DFT results

According to PET-MAD-S 1.6 (machine-learned potential), Mg₂N₃Nb [Cmcm, no. 63] has a V/N of 12.3 Å3/atom.
At the hybrid DFT (HSE06) level, Sc7AlN8 [I4/mmm] shows a formation energy of -1.95 eV atom⁻¹.
According to hybrid DFT (HSE06), Nb₃Ta₂Ti [P4/mmm, no. 123] has a calculated bandgap energy of 0.00 eV.
According to GAM, Ti6Nb2Pd3Pt [I4mm] (remark: doubtful: the cell and its end members may not have kept one structure) has an energy of mixing ΔE_mix (reference states: Ti₃NbPd₂ and Ti₃NbPt₂, both in space group P4/mmm) of -5.251 meV per atom.
According to DFT-PBEsol, SnV₅ [Cmmm, no. 65] has a V/N of 14.1 Å3/atom.
At the r²SCAN+rVV10 level, B₃NP₂ [Cmcm, no. 63] (remark: doubtful: the gap is so narrow that the bands may be crossed or inverted) shows a calculated bandgap energy of 0.10 eV.
According to DFT-PBEsol, BaLiNaO₄Sn [I4̄, no. 82] has a hole effective mass m_h* harmonically averaged over directions of 1.925 m₀, a Voigt–Reuss–Hill shear modulus of 29.27 GPa, a VRH-averaged elastic modulus E of 76.89 GPa, a maximum zone-centre vibrational frequency of the computational cell of 618.6 cm⁻¹, an energy of mixing ΔE_mix (reference states: Li₂BaSnO₄ and Na₂BaSnO₄, both in space group I4̄2m) of -12.59 meV per atom and a VRH Poisson's ratio of 0.313.
At the DFT-PBEsol level, AgCuIn2Se3S [P1] shows a polycrystalline transverse sound velocity of 1.821 km s⁻¹ and a Debye temperature Θ_D from the average sound velocity of 209.5 K.
At the DFT-PBEsol level, BiMn₂S [C2/m, no. 12] shows a V/N of 17.3 Å3/atom.
At the SevenNet-l3i5 (machine-learned potential) level, GaH₃ [Immm, no. 71] (remark: doubtful: it includes the strain energy of another functional's geometry) shows a formation energy of 0.22 eV atom⁻¹.
According to PET-OMat-S (machine-learned potential), HfNb2O4 [I41/amd] (on the lattice of HfV2O4) (remark: doubtful: this method may have relaxed the cell to another structure than the given one; without LO-TO splitting) has a highest phonon wavenumber at q = 0 (without LO–TO splitting) of 682 cm⁻¹.
According to HSEsol, CoMn [Pmma, no. 51] (+0.5% isotropic strain within the (001) plane) has a min. optical phonon freq. at Γ (imag. as negative) of 166.1 cm⁻¹.
According to DFT-PBEsol, rhombohedral KNbO3 [R3m] (+0.8% biaxial strain in the (11-20) plane) has a V/N of 13.0 Å3/atom. Experiment gives unstrained KNbO3 (P4mm) a volume of 12.98 Å³/atom (diffraction).
At the MVS level, TiAl3-type InPd₃ (under uniaxial strain of +2.25% in the [110] direction, other dimensions fixed) shows a calculated bandgap energy of 0.00 eV.
At the DFT-PBEsol level, rock-salt BaTe [Fm-3m] (+3% biaxial strain in the (110) plane, other dimensions held) shows a mean NN distance of 3.527 Å, a shortest Ba–neighbor distance in the first coordination shell of 3.527 Å and a longest Ba–neighbour distance in the first coordination sphere of 3.579 Å.
According to DFT (r2SCAN), Al₂AuPdTa₂ [C2/m, no. 12] has a calculated density of 12.57 g cm⁻³, a mean NN distance of 2.673 Å, an a-axis lattice constant of 8.719 Å, a cell parameter along the b axis of 5.164 Å, a c-axis length of 5.166 Å and a lattice parameter β (conventional cell) of 125.2 degrees.
At the WC level, Ca₂F₂Te [Fmmm, no. 69] shows a calculated bandgap energy of 1.57 eV.
At the WC level, HfTa2Mo [P4/mmm] shows a density of states within about 0.2 eV of the Fermi energy of 1.252 states/eV per atom and an average v_F of 4.095 10⁵ m/s.
At the DFT (r2SCAN) level, Cu₄GaSc [F4̄3m, no. 216] shows a calculated density of 7.523 g cm⁻³, a mean NN distance of 2.570 Å, an a-axis lattice constant of 6.880 Å and a ⟨d_NN⟩ (Ga site, 16-fold coordination) of 2.884 Å.
According to DFT (r2SCAN), NiSn₂ [Fm3̄m, no. 225] has a formation energy of -0.13 eV atom⁻¹.
At the DFT-PBEsol level, Cu₅W [R32, no. 155] shows a formation energy of 0.34 eV atom⁻¹.
According to HISS, B2 CoFe (-1.2% isotropic strain within the (110) plane) has a V/N of 11.6 Å3/atom. Measurements on unstrained CoFe (Pm-3m) find a volume of 11.66 Å³/atom (diffraction).
At the TASK level, Cd5S2Te3 [I-4m2] shows an electron effective mass of 0.15 m₀.
At the DFT-PBEsol level, Al₃GdLa₂Te₆ [P1, no. 1] shows a Voigt–Reuss–Hill shear modulus of 36.12 GPa, a VRH-averaged elastic modulus E of 88.96 GPa, a maximum zone-centre vibrational frequency of the computational cell of 292.4 cm⁻¹, a max. atomic spin moment m_s of 6.963 Bohr magnetons, an energy of mixing ΔE_mix (reference states: LaAlTe₂ and GdAlTe₂, both in space group Pm) of 3.587 meV per atom and a VRH Poisson's ratio of 0.231.